DFT results

rigid-ion Morse (force field) gives Zr$_{2}$TiSiO$_{8}$ in Cmm2 a V/N of 11.1 Å³/atom. HSE06@PBE gives K4SnTe4 in P-43m a calculated bandgap of 1.52 eV. DFT (PBEsol) predicts that tetragonal perovskite SrSnO$_{3}$ (+3% biaxial strain parallel to (100)) has an average electron effective mass of 0.28 mₑ. DFT (PBE) gives TiTaC$_{2}$ in P6$_{3}$mc a heat of formation of -0.27 eV atom⁻¹. MACE-MPA-0 (machine-learned potential) gives CrB-type YSi in Cmcm (+2.4% biaxial strain in the (100) plane, other dimensions held) an E$_{strain}$ of 13.72 meV atom⁻¹ and an average in-plane stress (tensile positive) of 4.061 GPa. DFT (PBEsol) gives CoPd in R-3m a V/N of 12.7 Å³/atom. r²SCAN+D4 gives Au$_{3}$Cu in Pm-3m (uniaxial strain ∥ [001]: +2%) a DOS near E$_{F}$ (about ±0.2 eV) of 0.308 states/eV per atom, an average v$_{F}$ of 9.031 10⁵ m/s, an E$_{strain}$ of 1.229 meV atom⁻¹ and a longitudinal stress in uniaxial tension (+) or compression (−) of 1.386 GPa. DFT (PBE) gives V$_{2}$PBr in Amm2 (2.5 GPa) a V/N of 18.6 Å³/atom. DFT (r2SCAN) predicts that WC in P6$_{3}$mc (-1% biaxial strain parallel to (0001)) has a V/N of 12.6 Å³/atom. Measurements on unstrained WC (P-6m2) find a volume of 10.38 Å³/atom (300 K, diffraction). PET-OMat-S (machine-learned potential) predicts that CoNiAl$_{3}$ in R3m (-3% biaxial (0001) strain at constant perpendicular cell length) has an E$_{strain}$ of 21.22 meV atom⁻¹ and an average in-plane stress (tensile positive) of -8.851 GPa. DFT (PBEsol) predicts that Sn$_{2}$Sb$_{2}$Te$_{5}$ in P-1 (P-1-type order, 39% pairs of dissimilar atoms) has an energy relative to the Cm ordering of 4.848 meV atom⁻¹. DFT (PBE) predicts that CoAu$_{3}$AgCd$_{3}$ in P4mm (uniaxial strain ∥ [001]: -0.8%) has an a-axis length of 4.281 Å, a c lattice constant of 7.920 Å, a density of 12.53 g/cm^3, an average nearest-neighbor distance of 2.872 Å, a d$_{min}$(Co–first shell) of 2.799 Å and a d$_{max}$ from Co to its first coordination shell of 3.027 Å. DFT (PBEsol) predicts that Li$_{2}$NbBiO$_{6}$ in R3 (uniaxial strain ∥ [1-100]: -2.4%) has an average electron effective mass of 0.61 mₑ. DFT-LDA gives TiFe$_{5}$Co$_{6}$ in P2/m (remark: doubtful) a DOS near E$_{F}$ (about ±0.4 eV) of 1.071 states/eV per atom and a near-E$_{F}$ spin polarization of -49.08 %. PET-OMat-S (machine-learned potential) predicts that HfPt6Si6 in P6/mmm (at 5 GPa) has a V/N of 15.4 Å³/atom. DFT (PBE) predicts that cubic perovskite CaHfO$_{3}$ has a V/N of 13.8 Å³/atom. DFT (r2SCAN) predicts that CdCr$_{2}$S$_{4}$ thiospinel (+2.25% biaxial strain parallel to (001)) has a V/N of 19.7 Å³/atom. As measured, unstrained CdCr2S4 (Fd-3m) has a volume of 19.05 Å³/atom (diffraction). PET-MAD-S 1.6 (machine-learned potential) predicts that Co$_{2}$Pt$_{3}$Si$_{10}$ in I4/mmm (4.5 GPa) has a V/N of 14.1 Å³/atom. DFT (PBE) gives NaNbO$_{3}$ in R3m (+1.5% biaxial strain parallel to (0001)) (remark: doubtful) an average nearest-neighbor distance of 2.029 Å. hybrid DFT (HSE06) predicts that K4HgCS in R3m (-1% biaxial strain in the (0001) plane) has a calculated smallest direct gap of 1.035 eV. DFT (r2SCAN) gives SiO2 in P6222 (+1% uniaxial strain along [1-100]) an average electron effective mass of 0.52 mₑ. Experiment gives SiO2 (amorphous) an electron mass of 0.5 m_e (film, tunnelling effective mass, thermally grown thin oxide, Fowler-Nordheim tunnelling). DFT (PBEsol) gives Cu$_{4}$Br$_{3}$Cl in Pm-3m a heat of formation of -0.20 eV atom⁻¹. vdW-DF-cx predicts that TaNbO$_{4}$ in P2$_{1}$/c has a DOS near E$_{F}$ (about ±0.4 eV) of 0.745 states/eV per atom. r²SCAN+rVV10 predicts that BN in Fm-3m has a G$_{H}$ of 332.2 GPa, a Young's modulus (Voigt–Reuss–Hill average) of 780.5 GPa, a relative total energy (P-6m2 phase taken as zero) of 1885 meV atom⁻¹ and a Poisson's ratio ν$_{H}$ in the Hill approximation of 0.175. Experimentally, BN (cubic, F-43m) has a shear modulus of 405 GPa (polycrystal, 298 K, binderless sintered, grain size 2-12 um) and a Poisson's ratio of 0.121 (298 K, isotropic aggregate average from single-crystal elastic constants). Experimentally, BN (hexagonal, P63/mmc) has a Young's modulus of 35 GPa (ceramic, hot-pressed, perpendicular direction). PBE+D3(BJ) predicts that Sb$_{2}$ClBr$_{5}$ in Amm2 has a density of 4.118 g/cm^3, an average nearest-neighbor distance of 2.783 Å, an a-axis length of 7.109 Å, a cell parameter along the b axis of 11.60 Å, a c lattice constant of 6.636 Å and an average distance from the Sb site to its 6 nearest neighbors of 2.811 Å. rigid-ion Morse (force field) gives MgCo2O3 in Imm2 (remark: not the ground state; without LO-TO splitting) a highest phonon wavenumber at q = 0 (without LO–TO splitting) of 537 cm^-1. PET-MAD-S 1.6 (machine-learned potential) gives Ni$_{4}$SiGe$_{3}$ in Pm (-2% biaxial strain parallel to (001)) an E$_{strain}$ of 7.057 meV atom⁻¹ and an average in-plane stress (tensile positive) of -4.420 GPa. DFT (PBE) gives hexagonal WN in P-6m2 a V/N of 10.4 Å³/atom. Experimentally, it has a volume of 10.23 Å³/atom (diffraction). hybrid DFT (HSE06) gives ZrS$_{2}$ in Pca2$_{1}$ a calculated smallest direct gap of 2.027 eV. DFT (PBE) gives HgGa2Te4 in I-4 a V/N of 33.7 Å³/atom. PET-MAD-S 1.6 (machine-learned potential) gives hawleyite (CdS) (3 GPa) a V/N of 24.2 Å³/atom. Measurements on CdS (F-43m) at ambient pressure find a volume of 24.81 Å³/atom (diffraction). DFT (PBEsol) predicts that TiSi$_{3}$C$_{4}$ in P-4m2 has a V/N of 11.0 Å³/atom.